Simulation summary

r2SCAN+rVV10 gives Ba2AlCrTe5 [#36] an energy separation to the next valence band of the same spin of 0.00 eV.

r2SCAN predicts that Y6Rh2O [#14] has a heat of formation of -1.15 eV atom⁻¹.

r2SCAN gives PdSeS [P212121] a r²SCAN bandgap excluding SOC of 0.13 eV. In the lab, PdSeS (alloy, Pbca) shows a band gap of 0.65 eV.

r2SCAN predicts that Sc3IrIn3Ge2 [P-62m] has a N(E_F) of 0.28 per eV per atom.